InGaAl4Sb6 [P3m1] was studied in PET-OMat-S (machine-learned potential), where its compression modulus equals 45 GPa. Within PW91, Ge2As2STe4 [Cm] (remark: doubtful: it includes the strain energy of another functional's geometry) is found to have a ΔEf of 0.0 eV/atom. Within DFT-LDA, 4H-Ag [P63/mmc] (started as P63/mmc) is found to have a volume per atom of 16 A^3/atom. When it is measured, the volume is 18.04 Å³/atom (diffraction). ScNiSi [Pnma] was studied in GGA-PBE, where its ΔEf equals -0.9 eV/atom. Within DFT-LDA, MgNiO2 [R-3m] is found to have a volume per atom of 9 A^3/atom. Cd2ZnTe3 [Cmc2_1] (+1% (010) biaxial strain) was studied in PBE0@PBE, where its computed smallest valence-to-conduction band gap at the same k-point equals 2.206 eV. Within GGA-PBE, Ti2NbVSi4 [Pmmm] (-1.5% (001) biaxial strain) is found to have a DOS within ~0.2 eV of EF of 0.603 states/eV per atom, an E_strain of 3.246 meV atom⁻¹ and a half-trace of the in-plane stress tensor (compression negative) of -2.199 GPa. Within GGA-PBE, PbGe2Te3 [P-3m1] ((0001) plane strained biaxially by +1%, remaining dimensions unchanged) is found to have an average nearest-neighbor distance ⟨dNN⟩ of 3.077 Å, a minimum first-shell distance around Ge of 3.036 Å and a longest center-to-vertex distance in the Ge coordination polyhedron of 3.047 Å. ZrSiCSn [Pmm2] was studied in r²SCAN, where its DOS within ~0.2 eV of EF equals 0.638 states/eV per atom and its average Fermi velocity equals 3.916 10⁵ m/s. Within HSE06@PBE, HfO2 [P4_2/nmc] is found to have a computed E_gap of 6.5 eV. In experiments on HfO2 (P21/c), the band gap is 5.9 eV. Within MACE-MPA-0 (machine-learned potential), Nb3Mo3CoAg [R3] (+1.5% (0001) biaxial strain) is found to have a volume per atom of 16 A^3/atom. Within DFT-LDA, 1T-SnSe2 [P-3m1] (remark: without LO-TO splitting) is found to have a highest-frequency Γ mode without LO–TO splitting of 245 cm-1. CuZr [Cm] was studied in GGA-PBEsol, where its ΔEf equals -0.1 eV/atom. Within GFN1-xTB (tight binding), Bi8Se3Te [P3m1] (remark: doubtful: it relaxed to a cell whose proportions differ from the given one's by over 8%) is found to have a volume per atom of 29 A^3/atom. MnVAsP [P3m1] was studied in SevenNet-l3i5 (machine-learned potential), where its frequency of the lowest Γ-point optical mode (negative values denote imaginary frequencies) equals 150.5 cm-1. Within GW (G0W0 from LDA), zinc-blende CdS [F-43m] is found to have a computed smallest valence-to-conduction band gap at the same k-point of 2.013 eV. As measured, it has a band gap of 2.42 eV (sphalerite, 298 K). Within PBE+D3(BJ), CuSe [P4/nmm] (+1.6% uniaxial strain along [110], other dimensions held) (remark: without LO-TO splitting) is found to have a highest-frequency Γ mode without LO–TO splitting of 235 cm-1. Measurements on unstrained CuSe (hexagonal CuSe, P63/mmc) find a highest zone-centre phonon of 262 cm⁻¹ (powder, micro-Raman spectroscopy). InGa3Se3S [P3m1] was studied in HSE06@PBE, where its computed E_gap equals 1.5 eV. Within GGA-PBEsol, CsCl-type MgSc is found to have a volume per atom of 23 A^3/atom. LaIr2 [Fd-3m] (+2.4% uniaxial strain along [110]) was studied in DFT-LDA, where its DOS within ~0.2 eV of EF equals 0.580 states/eV per atom. Within GGA-PBEsol, FePtNi6 [P4/mmm] (+1% (110) biaxial strain) is found to have a lattice constant a of 3.555 Å, a length of lattice vector c of 7.143 Å, a volumetric mass density of 11.09 g/cm3, an average nearest-neighbor distance ⟨dNN⟩ of 2.473 Å, a minimum first-shell distance around Ni of 2.466 Å and a longest center-to-vertex distance in the Ni coordination polyhedron of 2.574 Å. PrOCl [P4/nmm] (+3% biaxial strain in the (001) plane, other dimensions held) was studied in SevenNet-0 (machine-learned potential), where its E_strain equals 17.77 meV atom⁻¹ and its half-trace of the in-plane stress tensor (compression negative) equals 4.588 GPa. Ge2SeTe [P4/mmm] (pressurized to 1.5 GPa) was studied in PET-OMat-S (machine-learned potential), where its C44 equals 16.17 GPa, its Poisson's ratio (Voigt–Reuss–Hill average) equals 0.257, its polycrystalline longitudinal sound velocity equals 4.022 km/s, its shear sound speed (polycrystalline) equals 2.299 km/s and its θD from the mean sound velocity equals 262.4 K. Within PET-OMat-S (machine-learned potential), MnCoPd3Ni3 [P4mm] is found to have a C44 of 101.9 GPa.